Simulation summary

DFT-r2SCAN run on hexagonal SnCuEr [P63/mmc] finished: energy width ΔE of the hyperbolic window = 0.20 eV, mean interband ε″ (800–2500 nm) = 30
DFT-r2SCAN run on tetragonal IrZrCa [P4/nmm] finished: Zr 4d electron count per atom (filled states) = 3.2, occupied Zr 4d band center relative to the Fermi level = -2.54 eV, Ir 5d electron count per atom (filled states) = 8.2, occupied Ir 5d band center relative to the Fermi level = -2.88 eV
DFT-HSE06 run on orthorhombic CrLi5I8 [Cmmm] finished: computed minimum direct band gap = 2.23 eV, computed fundamental gap including spin–orbit effects = 1.73 eV
DFT-r2SCAN run on tetragonal Rh2TaSc [P4/mmm] finished: average net Bader charge per Sc atom = 1.54 e, average net Bader charge per Ta atom = 1.20 e, average net Bader charge per Rh atom = -1.37 e
r²SCAN+rVV10 run on monoclinic BiZnCa [C2/m] finished: Fermi-level DOS projected onto Ca 3d orbitals (per eV per Ca atom) = 0.021, Fermi-level DOS projected onto Zn 3d orbitals (per eV per Zn atom) = 0.001, Fermi-level DOS projected onto Bi 6s orbitals (per eV per Bi atom) = 0.004, Fermi-level DOS projected onto Bi 6p orbitals (per eV per Bi atom) = 0.020
DFT-r2SCAN run on tetragonal Ag2Y3 [I4/mmm] finished: shear modulus G = 32.1 GPa, elastic modulus (E) = 82.0 GPa, Poisson ratio = 0.28, D_calc = 6.21 g/cm^3, bulk modulus B = 61.7 GPa, elastic anisotropy index Aᵁ = 0.06
r²SCAN+rVV10 run on monoclinic GdNa3I2Br4 [C2] finished: energy above hull (E_hull) = 20 meV per atom, cohesive energy = 3.43 eV atom⁻¹, D_calc = 4.02 g/cm^3, formation energy E_f calculated with spin–orbit coupling (SOC) = -1.768 eV atom⁻¹
DFT-r2SCAN run on cubic IrFeHfSc [F-43m], 193Ir Mössbauer spectroscopy finished: δ(Ir) relative to metallic Ir = 2.01 mm/s
DFT-r2SCAN run on CuMnRhO6 [P-31c] finished: net magnetic moment μ = 0.00 μ_B/atom
DFT-r2SCAN run on trigonal RhPtMnO6 [P-31c] finished: average net Bader charge per Mn atom = 1.98 e, average net Bader charge per Pt atom = 1.73 e, average net Bader charge per Rh atom = 1.63 e, average net Bader charge per O atom = -0.89 e
r²SCAN+rVV10 run on triclinic C32H26Mn2N4O10 [P-1] finished: net magnetic moment μ = 0.07 μ_B/atom
DFT-r2SCAN run on monoclinic RbC3O3 [C2/m] finished: volume = 14.0 Å³/atom; vs experiment: volume = 13.95 Å³/atom (223 K, diffraction)
DFT-r2SCAN run on monoclinic Pt2Y5O12 [C2/m] finished: Fermi-level DOS projected onto Y 4d orbitals (per eV per Y atom) = 0.033, Fermi-level DOS projected onto Pt 5d orbitals (per eV per Pt atom) = 1.03, Fermi-level DOS projected onto O 2p orbitals (per eV per O atom) = 0.26
r²SCAN shifted to the HSE06 gap run on monoclinic HfCaSi2O7 [C2] finished: optical absorption edge at 1 μm⁻¹ (direct transitions only) = 7.34 eV, computed excess of the optical onset over the energy gap = 0.39 eV, optical absorption edge at 10 μm⁻¹ (direct transitions only) = 7.60 eV, optical absorption coefficient for vertical transitions at a wavelength of 589 nm = 0.00 per μm, ideal solar cell efficiency for a 0.5 μm thick absorber with direct absorption only = 0.0 %
DFT-r2SCAN run on tetragonal Al2Ir2La [P4/nmm] finished: L* value = 78, CIELAB red-green coordinate a* = 1, b* value = -4, colour coordinate C* (CIELAB) = 4
DFT-r2SCAN run on orthorhombic AuAgZr4C2 [Amm2] finished: L* value = 74, CIELAB red-green coordinate a* = 3, b* value = 6, colour coordinate C* (CIELAB) = 7